Compound & Space group & Case & Method & Remark & Result & measured \\
\hline
Nb$_2$S$_5$ & Pmm2 & - & DFT-PBEsol & - & ΔH$_f$ -0.64 eV atom⁻¹ & - \\
SrAl$_2$SnO$_6$ & R32 & - & SevenNet-0 (machine-learned potential) & without LO-TO splitting & maximum zone-center phonon frequency (no LO-TO splitting) 754 1/cm & - \\
SrRuO3 & Pnma & -2% uniaxial strain along [001] & DFT-PBE & - & DOS within ~0.4 eV of E$_F$ 0.831 states/eV per atom & - \\
NaMoO$_2$ & R$\bar{3}$m & - & DFT-PBEsol & - & mean atomic volume 10.2 Å³/atom & - \\
Li2Mn3NbO8 & Cc & - & PBE+U & - & largest local spin magnetic moment μ$_{spin}$ 3.860 μB & - \\
CaPbTi$_2$O$_6$ & I$\bar{4}$2m & - & DFT-PBE & - & ΔH$_f$ -2.68 eV atom⁻¹ & - \\
Ba$_2$ZrTiO$_6$ & P4mm & -2.4% isotropic strain within the (001) plane & PBEsol+U & doubtful & reciprocal of the direction-averaged inverse hole effective mass 1.367 m_0 & - \\
TaNbN$_2$ & P3m1 & - & MACE-MPA-0 (machine-learned potential) & without LO-TO splitting & maximum zone-center phonon frequency (no LO-TO splitting) 481 1/cm & - \\
CdZn$_3$O$_4$ & Amm2 & +1.5% isotropic strain within the (001) plane & DFT-PBE & - & strain energy E$_s$ 1.353 meV per atom; average in-plane stress (tensile positive) 1.156 GPa & - \\
InGaO$_3$ & R3c & R3 chemical order, 100% hetero-pairs & PW91 & - & calculated bandgap energy 1.37 eV & InGaO3 (β-Ga2O3 type, C2/m): band gap 3.3 eV (approximate) \\
K$_2$NaCl$_3$ & P$\bar{3}$m1 & biaxially strained by +1.5% in the (0001) plane, cell otherwise fixed & GW (G0W0 from LDA) & - & calculated smallest direct gap 7.936 eV & - \\
WMoS2Se2 & P3m1 & - & rev-vdW-DF2 & - & calculated bandgap energy 0.70 eV & WMoS2Se2 (alloy, P63/mmc): optical gap 1.74 eV (nanostructure, UV-Vis absorbance) \\